DFT results

## α-Cu3V2O8
r2SCAN+U results
volume: 12 Å³ per atom
measured: volume 11.98 Å³/atom (diffraction)

## Pt14CuGe (No. 2), treated as non-magnetic
r²SCAN results
volume: 15 Å³ per atom

## ScHfAu4 (No. 65)
r²SCAN results
volume: 18 Å³ per atom

## LiMgRhF6 (No. 102)
r²SCAN results
volume: 11 Å³ per atom

## GdScS3 (No. 62)
r²SCAN results
volume: 21 Å³ per atom
measured: volume 21.24 Å³/atom (diffraction)

## TiV2N3 (No. 12)
r²SCAN results
volume: 9 Å³ per atom

## HgZnGa3As3Se2 (No. 29)
r2SCAN+rVV10 results
volume: 24 Å³ per atom

## Li2SbAsO6 (R3)
r2SCAN+rVV10 results
volume: 10 Å³ per atom

## Cu2HfI6 (No. 14)
r2SCAN+rVV10 results
volume: 36 Å³ per atom

## KMgBi (No. 129)
r²SCAN results
volume: 34 Å³ per atom

## Ca23YW7AtO48 (No. 2)
r2SCANh results
volume: 13 Å³ per atom

## Ca2CdO3 (No. 71)
r2SCAN+rVV10 results
volume: 13 Å³ per atom

## CuReO4 (No. 88)
r2SCAN+U+rVV10 results
volume: 13 Å³ per atom

## Ba3MgSi2O8 (No. 164)
r²SCAN results
volume: 14 Å³ per atom

## Ca2Fe9Al8 (No. 166)
r²SCAN results
volume: 15 Å³ per atom

## Co3Ni2Pd (No. 12)
r²SCAN results
volume: 11 Å³ per atom

## Sr15Be(O2)16 (No. 8)
r2SCAN0 results
volume: 14 Å³ per atom

## PbO2 (No. 166)
r²SCAN results
volume: 14 Å³ per atom
measured: PbO2 (P42/mnm): volume 13.87 Å³/atom (diffraction)

## Co2V2O7 (P-1)
r²SCAN results
volume: 12 Å³ per atom
measured: Co2V2O7 (P21/c): volume 11.71 Å³/atom (diffraction)

## Zr2VAl3 (Cmcm)
r²SCAN results
volume: 18 Å³ per atom

## Ga2Se3 (No. 156)
r2SCAN+rVV10 results
volume: 23 Å³ per atom
measured: Ga2Se3 (Cc): volume 24.56 Å³/atom (diffraction)

## Zn3WN4 (Pmn21)
HSE results
volume: 12 Å³ per atom

## Be2BPN4 (I-4)
r²SCAN results
volume: 7 Å³ per atom

## SrScTi3SiN3 (No. 63)
r²SCAN results
volume: 15 Å³ per atom

## Lu7SnW11SbO48 (No. 1)
r²SCAN results
volume: 20 Å³ per atom

## Mg6BeB14O26F4 (No. 196)
r²SCAN results
volume: 9 Å³ per atom

## PtGa (No. 62)
r²SCAN results
volume: 17 Å³ per atom

## Sc4PbBi3 (No. 221)
r2SCAN+rVV10 results
volume: 27 Å³ per atom

## ScZr3C3O (No. 38)
r²SCAN results
volume: 13 Å³ per atom

## Ta3S4 (P3m1)
r2SCAN+rVV10 results
volume: 17 Å³ per atom

## Sr3Cd3Si4O14 (No. 8)
r²SCAN results
volume: 15 Å³ per atom

## β-K2SO4
GGA-PBEsol results
volume: 15 Å³ per atom
measured: volume 15.17 Å³/atom (50 K, diffraction)